Computed values

Crystal; Symmetry; Case; Theory; Remark; Result; experiment
Li2MgBr4; Cmmm; under +0.75% shear between [100] and [001]; DFT-PBEsol; -; calculated lowest direct band-gap energy E_dir 4.522 eV; -
iron diboride (FeB2); Pnma; at a pressure of 10 GPa; PET-OMAD-S (machine-learned potential); -; volume 6.8 Å3/atom; FeB2 (P6/mmm) at ambient pressure: volume 8.12 Å³/atom (diffraction)
zincblende magnesium selenide; F-43m; +3% equibiaxial strain in (001); PET-OMat-S (machine-learned potential); -; "elastic strain energy 6.154 meV atom⁻¹; half-trace of the in-plane stress tensor (compression negative) 1.239 GPa"; -
GeSe2O6; P21/c; +1% equibiaxial strain in (100); DFT-PBEsol; without LO-TO splitting; highest-frequency Γ mode without LO–TO splitting 815 cm-1; -
AgBa2TlI6; R3; -; DFT (r2SCAN); -; formation enthalpy -1.55 eV atom⁻¹; -
GeHfO3; P21/m; -; HSE06+BSE; -; index of refraction at 589 nm (excitons included) 2.406; -
Al4GaNAs4; I-4; -; DFT (r2SCAN); -; directionally averaged hole effective mass (harmonic mean) 0.728 m0; -
PtPbSe; Pca21; -; DFT (r2SCAN); -; density of states N(E) averaged over approximately E_F ± 0.4 eV 0.184 states/eV per atom; -
Zn2SCl2; P-3m1; -; DFT (LDA); -; volume 18.1 Å3/atom; -
O1-nickel(IV) oxide; P-3m1; under +4.5% shear between [11-20] and [0001]; DFT (LDA); "doubtful: it relaxed to a cell whose proportions differ from the given one's by over 8%; without LO-TO splitting"; highest-frequency Γ mode without LO–TO splitting 667 cm-1; -
Ca2PdIn; P4/mmm; -; DFT-PBEsol; -; Debye temperature from elastic wave velocities 234.0 K; -
VWMoRu; F-43m; -; MS2; -; volume 14.4 Å3/atom; -
RbKCsRhH6; P3m1; -; hybrid DFT (HSE06); -; calculated lowest direct band-gap energy E_dir 2.988 eV; -
BaMn2Bi2; I4/mmm; -; PBEsol+DMFT; -; "largest lasting magnetic moment of any d shell in the paramagnetic regime 4.718 μB; max. instantaneous d moment 4.750 μB"; -
hcp elemental gallium; -; -; DFT-PBEsol; -; "density of states N(E) averaged over approximately E_F ± 0.2 eV 0.385 states/eV per atom; mean magnitude of the group velocity on the Fermi surface 15.79 10⁵ m/s; c11 72.02 GPa; c12 63.70 GPa; c13 43.97 GPa; c33 73.84 GPa"; -
CdMg3S2Te2; Pm; +1.5% equibiaxial strain in (001); DFT (r2SCAN); -; "cell length a 7.578 angstrom; b-axis length 4.379 angstrom; unit-cell edge length c 7.429 angstrom; density ρ 3.614 g/cm³; average nearest-neighbour interatomic distance 2.557 angstrom; shortest Te–neighbor distance in the first coordination shell 2.738 angstrom"; -